First-principles data

* Rb2YbCl4 (I4/mmm): PET-OMat-S (machine-learned potential) mean atomic volume 33.1 Å³/atom
* 15R-silicon carbide (R3m), uniaxial [11-20] strain of -0.8%: SevenNet-l3i5 (machine-learned potential) mean atomic volume 10.4 Å³/atom [observed: unstrained SiC (P3m1): volume 10.34 Å³/atom (diffraction)]
* MgZnO2 (P-4m2): DFT-PBEsol mean atomic volume 11.9 Å³/atom
* YInSe2 (R-3m): DFT-PBEsol (remark: doubtful: it relaxed to a cell whose proportions differ from the given one's by over 8%) mean atomic volume 27.1 Å³/atom
* CsKPtC2 (P3m1): HSE12+SOC mean atomic volume 27.1 Å³/atom
* Cu2TeCl6 (R-3): r2SCAN+D4 mean atomic volume 24.0 Å³/atom
* Tl2SbBi (I-42d): PET-OMAD-S (machine-learned potential) mean atomic volume 38.2 Å³/atom
* Cd2HfZn3 (P4/mmm): mBEEF mean atomic volume 17.8 Å³/atom
* titanium trialuminide (P-1): DFT (LDA) mean atomic volume 15.0 Å³/atom
* Hf4ZrS9Te (P3m1): HSE06+D3(BJ) mean atomic volume 21.9 Å³/atom
* TiVSi (P4/nmm), uniaxial [100] strain of +1%: MACE-MPA-0 (machine-learned potential) mean atomic volume 14.3 Å³/atom
* Sn4Se7S (R3m): rev-vdW-DF2 mean atomic volume 26.5 Å³/atom
* Ta2NbW5 (Pmm2): DFT-PBEsol mean atomic volume 16.6 Å³/atom
* Ni2AuSn2 (P3m1), under 3 GPa pressure: DFT (r2SCAN) mean atomic volume 16.5 Å³/atom
* Nb7Pt (I4/mmm): r2SCAN+SOC mean atomic volume 17.5 Å³/atom
* MgCd3S2Se2 (R3m): r2SCAN+rVV10 mean atomic volume 20.7 Å³/atom